DFT results

Within DD-RSH-CAM, MgGeP2 (I-42d) is found to have a calculated minimum vertical band gap of 2.112 eV. As measured, MgGeP2 (sphalerite, F-43m) has a band gap of 2.0 eV.
Within hybrid DFT (HSE06), MnNa2SiSe4 (P-4) ((100)-plane biaxial strain: +1%, cell clamped out of plane) is found to have a calculated minimum vertical band gap of 2.942 eV and a maximum site-projected spin moment of 4.429 μB.
Within HSE06+D3(BJ), KrF3 (P2_1/c) is found to have a calculated minimum vertical band gap of 4.539 eV.
Within hybrid DFT (HSE06), V2RbCsN4 (F-43m) (-3.6% (001) biaxial strain) is found to have a calculated minimum vertical band gap of 1.216 eV, a ΔE vs. the undeformed cell of 20.45 meV/atom and a ⟨σ∥⟩ (tension positive) of -5.157 GPa.
V2Sr3O8 (C2) (+1.6% (001) biaxial strain) was studied in DD-r2SCANH, where its calculated minimum vertical band gap equals 6.558 eV. Measurements on unstrained V2Sr3O8 (R-3m) find an optical gap of 3.75 eV (powder, diffuse reflectance edge).
SrCF (C2/m) (-3% (001) biaxial strain) was studied in GW (G0W0@HSE06), where its calculated minimum vertical band gap equals 6.929 eV.
Hg2MgF6 (P-31m) was studied in hybrid DFT (HSE06), where its calculated minimum vertical band gap equals 4.032 eV.
La2Mg3O6 (R3m) was studied in evGW@r2SCAN, where its calculated minimum vertical band gap equals 3.792 eV.
Within evGW0@PBEsol, SnBrI (Pnma) (+1% (001) biaxial strain) is found to have a calculated minimum vertical band gap of 3.428 eV.
ZnHgMg2Te4 (Pm) was studied in hybrid DFT (HSE06), where its calculated minimum vertical band gap equals 1.464 eV and its mh* (harmonic average over directions) equals 0.244 m₀.
Within PBE0-1/3, ZrAl2SrO6 (R32) (lattice parameters set to BaAl2ZrO6 values) is found to have a calculated minimum vertical band gap of 6.516 eV.
Within optB88-vdW, C24H28N2O4 (C2/c) (under an applied pressure of 2 GPa) is found to have a calculated minimum vertical band gap of 1.525 eV.